At the HSE level, B3 aluminum phosphide shows a calculated band gap Eg of 2.33 eV. In experiments on it, the band gap is 2.42 eV (cubic).
At the r²SCAN+D4 level, NaH3N3C3O3Cl (R3m, rhombohedral) (-2.25% biaxial strain in the (0001) plane) shows a softest optical mode frequency at q = 0 (negative if unstable) of 19.19 cm^-1, a direction-averaged optical dielectric constant of 2.344, a n∞ (orientational average) of 1.531 and a birefringence (ne − no) of -0.239.
At the HISS level, AgC2K (P4/mmm, tetragonal) (-2.25% biaxial strain in the (110) plane, other dimensions held) (remark: without LO-TO splitting) shows an ω_max(Γ) of 2175 cm^-1. As measured, unstrained AgC2K (P4/mmm) has a highest zone-centre phonon of 1963 cm⁻¹ (Raman).
According to PET-MAD-S 1.6 (machine-learned potential), NaLiZrSe3 (C2/m) (+1.6% biaxial strain in the (001) plane, other dimensions held) (remark: without LO-TO splitting) has an ω_max(Γ) of 273 cm^-1.
At the LDA level, Al4As4BSb (Imm2, orthorhombic) (remark: doubtful) shows a me* of 0.24 m_0.
According to HSE06+D3(BJ), ordered TaSnS3.5Se0.5 (P3m1, trigonal) (-1.5% uniaxial strain along [11-20]) has a calculated band gap Eg of 0.00 eV.
At the rVV10 level, NiIn2S4 (C2/m) shows a calculated band gap Eg of 0.00 eV.
According to rMS-RPBEl, Zr3Cu2AuAl3 (P-62m) has a volume of 17.3 Å³/atom.
According to mBJ, HfO6Sn2 (P-31m, trigonal) has a calculated smallest direct gap of 4.843 eV.
According to PET-OMat-S (machine-learned potential), CuPt2W (Pmmm, orthorhombic) has a volume of 14.7 Å³/atom.
According to MACE-MPA-0 (machine-learned potential), CrPd4 (I4/m, tetragonal) (remark: not the ground state) has a softest optical mode frequency at q = 0 (negative if unstable) of 107.8 cm^-1.
At the r²SCAN level, VRuGe (P-6m2) (on the lattice of NbRuGe) shows a mean nearest-neighbour distance of 2.598 Å and a V-site bond length averaged over the 14 nearest neighbours of 2.872 Å.
At the r²SCAN level, Sb2Te5 (Fdd2, orthorhombic) (remark: doubtful) shows a direction-averaged optical dielectric constant of 8.609 and a n∞ (orientational average) of 2.934.
According to SevenNet-l3i5 (machine-learned potential), C3MoNbZr2 (R3m, rhombohedral) has a K0 of 192 GPa.
According to r²SCAN, AuNaSnZn2 (I4mm, tetragonal) (on the lattice of SrAuZn2Sn) (remark: without LO-TO splitting) has an ω_max(Γ) of 157 cm^-1.
According to r²SCAN+D3(BJ)+SOC, SrAg5 (F-43m) (at 2 GPa) (remark: doubtful) has an electronic density of states near the Fermi level (within about 0.2 eV) of 0.489 states/eV per atom.